Calculated properties

Be4CdSSe4 (I-4m2, No. 119) by DFT-PBEsol (remark: without LO-TO splitting) => highest zone-center phonon 586 cm⁻¹
Pt2AuCu (P4/mmm) by TPSS => density of states within about 0.2 eV of the Fermi level 0.901 states/eV per atom, mean Fermi velocity 3.958 10⁵ m/s
B2NP (Amm2, No. 38) by vdW-DF3-opt2 (remark: doubtful: the cell and its end members may not have kept one structure) => energy of mixing from BN and BP in the Fmm2 structure 393.2 meV/atom
GePt3Si4 (R3, No. 146) by DFT-r2SCAN => volume 17.0 Å³ per atom
RuSi2Ti2 (C2/m, No. 12) by DFT-r2SCAN (remark: doubtful: the average over energy may be far from the value at the Fermi level itself, and can even change the other way) => density of states within about 0.4 eV of the Fermi level 0.664 states/eV per atom
orthorhombic CuGeO3, biaxial ε∥ = -1%, (001) plane by rVV10 (remark: not the ground state) => largest spin moment on one atom 0.645 μB, energy relative to the unstrained cell 1.284 meV/atom, mean in-plane stress, positive in tension -1.684 GPa
cinnabar-phase CdTe, +1% [1-100] uniaxial strain by DFT-HSE06 => calculated smallest direct gap 0.887 eV, energy relative to the unstrained cell 0.433 meV/atom, uniaxial stress, positive in tension 0.449 GPa; vs lab value: unstrained CdTe (F-43m): band gap = 1.44 eV
K2PbS2O8 (R-3m) by r2SCAN+rVV10 => formation energy -1.93 eV per atom
HfMoRhZr (P4mm, No. 99), under an applied pressure of 9 GPa by DFT-HSE06 => volume 17.0 Å³ per atom
SiTaTi (I4/mmm, No. 139), at the lattice parameters of ZrTiSi by LDA (VWN) => density of states within about 0.2 eV of the Fermi level 0.712 states/eV per atom
NbSiW (Pnma, No. 62), at the lattice parameters of HfWSi by DFT-r2SCAN => calculated band gap 0.00 eV
MnSe4Zn3 (P-43m, No. 215) by DFT-r2SCAN => density 4.995 g/cm³, mean distance to the nearest neighbour 2.506 Å, lattice constant a 5.734 Å, mean distance from Zn to its 4 nearest neighbours 2.501 Å